DFT results

GFN1-xTB (tight binding) predicts that ordered Sn0.0625Ge0.75Si0.1875 (P3m1) (under biaxial strain of -1.5% in the (0001) plane) has an atomic volume of 24 A^3/atom.

HSE06 gives wolframite-type GaTaO4 a lattice parameter along the a axis of 4.596 angstrom, a b lattice parameter of 5.572 angstrom, a c lattice constant of 4.963 angstrom, a density of 8.221 g/cm³, a mean NN distance of 1.927 angstrom and a β angle of the conventional unit cell of 90.40 deg. As measured, GaTaO4 (P2/c) has a = 4.592, b = 5.569, c = 4.965 Å (powder, Rietveld refinement, on the paper's own axes).

HSE06 predicts that MgAuAl (F-43m) has a theoretical band gap of 0.0 eV.

PET-MAD-S 1.6 (machine-learned potential) predicts that Ge2Sn5C (Amm2) has a Γ-point frequency of the computational cell's topmost phonon branch of 630.2 1/cm.

PBEsol gives Y2RuNiZn (Imm2) a Debye temperature from elastic constants of 287.8 K.

RPA@r2SCAN predicts that 4H-Au (starting from the P63/mmc structure) has an E − E_fcc of 14.28 meV/atom.

LDA predicts that NaLaOsH6 (F-43m) has a CBM effective mass of 0.78 m₀.

r2SCAN+D3(BJ)-ATM gives ordered Mg2Si0.5Ge0.5O4 (I-4) a Γ-point frequency of the computational cell's topmost phonon branch of 914.0 1/cm and a mixing enthalpy with respect to I-42d Mg2SiO4 and I-42d Mg2GeO4 of 5.831 meV/atom.